Benchmark for Ca2Nb2O7 (Fd-3m)

### Volume
| source | value | notes |
|---|---|---|
| r²SCAN+rVV10 | 12.81 Å³/atom | calculated |
| r2SCAN | 12.91 Å³/atom | calculated |
| HSE06 | 12.83 Å³/atom | calculated |
| PBEsol | 12.8 Å³/atom | calculated |
| MACE-MPA-0+D3(BJ) (machine-learned potential) | 13.29 Å³/atom | calculated |
| experiment | 12.56 Å³/atom | diffraction |

### Lattice constant a
| source | value | notes |
|---|---|---|
| PBEsol | 10.4 Å | calculated |
| HSE06 | 10.41 Å | calculated |
| r2SCAN | 10.44 Å | calculated |
| experiment | 10.34 Å | diffraction |